Task: estimate the GFN1-xTB (tight binding) result for monoclinic Pb8SeTe7 (space group C2/m).
Answer: B0 94 GPa

Q: What does MACE-MPA-0 (machine-learned potential) give for Fe3Co2 (space group Fmmm) (-1% biaxial strain in the (100) plane)?
A: The energy relative to the unstrained structure is 1.313 meV atom⁻¹ and the avg. in-plane stress (+ = tension) is -1.767 GPa.

Q: What does MACE-MPA-0 (machine-learned potential) give for monoclinic V2TiMoO8 (space group Cm)?
A: The shear modulus (VRH average) is 45.06 GPa and the Young's modulus (Voigt–Reuss–Hill average) is 122.1 GPa.

Q: What does PBE give for orthorhombic CuV2Si4 (space group Cmcm)?
A: The lattice constant a is 3.453 angstrom, the length of lattice vector b is 29.77 angstrom and the unit cell dimension c is 3.530 angstrom.

Task: estimate the WC result for rhombohedral Nb2AgLiO6 (space group R3).
Answer: calculated direct band gap 2.407 eV

Task: estimate the PBEsol result for cubic Co4NbTi (space group F-43m) (biaxially strained by -1.5% in the (110) plane).
Answer: calculated band gap 0.0 eV

Q: What does SCAN give for tetragonal Al2ScLuO6 (space group P4/mmm) (at a pressure of 2.5 GPa)?
A: The calculated direct band gap is 2.471 eV.

Task: estimate the LDA result for orthorhombic BAl2N3 (space group Immm).
Answer: atomic volume 7 Å³/atom

Task: estimate the PBE result for Li6NiCl8 (space group Fm-3m) (remark: doubtful: it includes the strain energy of another functional's geometry).
Answer: E_f -1.6 eV per atom

Experimentally, ZrB2 (P6/mmm) has a volume of 10.18 Å³/atom (diffraction).
Task: estimate the r2SCAN result for AlB2-type zirconium boride.
Answer: atomic volume 10 Å³/atom

Task: estimate the MACE-MPA-0 (machine-learned potential) result for tetragonal Zr2CaBaO6 (space group P4/mmm).
Answer: E − E(Imm2) 57.22 meV atom⁻¹

Task: estimate the PBE result for GaSn3 (space group Fm-3m).
Answer: density of states N(E) averaged over approximately EF ± 0.2 eV 0.675 states/eV per atom

Task: estimate the LDA result for PbSnTe2 (space group P4/mmm) (remark: doubtful).
Answer: shear modulus (VRH average) 32.92 GPa, Young's modulus (Voigt–Reuss–Hill average) 80.68 GPa, elastic stiffness c11 91.12 GPa, elastic stiffness c12 53.46 GPa, elastic stiffness c13 2.56 GPa and elastic stiffness c33 141.6 GPa

Task: estimate the PBEsol+D3(BJ)-ATM result for hexagonal GeSiC2 (space group P-6m2).
Answer: static k value 21

Task: estimate the PBE result for Ge5HfN8 (space group Pm) (remark: doubtful).
Answer: reciprocal of the direction-averaged inverse hole effective mass 1.631 m₀

Q: What does PBEsol give for monoclinic PtTi6ZrSi8 (space group Pm) (at a pressure of 5 GPa)?
A: The calculated band gap is 0.0 eV.

Experimentally, unstrained ZrS2 (hexagonal, P-3m1) has a density of 3.82 g/cm³ (theoretical density).
Task: estimate the PBEsol result for monoclinic zirconium(IV) sulfide (space group P21/c) (biaxially strained by -1.2% in the (001) plane).
Answer: lattice constant a 5.971 angstrom, length of lattice vector b 6.270 angstrom, unit cell dimension c 6.370 angstrom, crystal density 4.378 g/cm³, mean nearest-neighbour (NN) spacing 2.507 angstrom and distance from zirconium to the closest atom in its first coordination shell 2.456 angstrom

Q: What does PET-OMat-S (machine-learned potential) give for orthorhombic ReW3 (space group Immm) (ε_[010] = +0.8%, uniaxial)?
A: The atomic volume is 16 Å³/atom.

As measured, unstrained SiO2 (amorphous, fused silica) has a band gap of 8.9 eV.
Q: What does HSEsol give for alpha-cristobalite silicon dioxide (space group P41212) (biaxially strained by +2.4% in the (001) plane)?
A: The calculated band gap is 7.3 eV.

Q: What does LDA give for hexagonal Co6HfSi2Ge4 (space group P-6m2)?
A: The E_f is -0.5 eV per atom.

Task: estimate the PBEsol result for Rb4CuPBr3 (space group P-6m2) (at 0.5 GPa).
Answer: density of states N(E) averaged over approximately EF ± 0.2 eV 0.230 states/eV per atom, degree of spin polarisation around EF 8.99 % and largest local spin magnetic moment μ_spin 0.052 Bohr magnetons

Task: estimate the PBE result for monoclinic MoGeSi (space group P21/m).
Answer: density of states N(E) averaged over approximately EF ± 0.4 eV 0.132 states/eV per atom

Q: What does PBE give for hexagonal niobium monophosphide (space group P63/mmc) (remark: doubtful)?
A: The mean magnitude of the group velocity on the Fermi surface is 2.939 10⁵ m/s.

Q: What does r2SCAN give for an atomically thin sheet of MoWS3Se?
A: The lattice constant a is 3.218 angstrom, the length of lattice vector b is 5.567 angstrom, the mean nearest-neighbour (NN) spacing is 2.423 angstrom, the geometric thickness (center to center of the outermost atoms) is 3.263 angstrom, the distance from molybdenum to the closest atom in its first coordination shell is 2.406 angstrom and the largest Mo–ligand distance in the first coordination shell is 2.535 angstrom.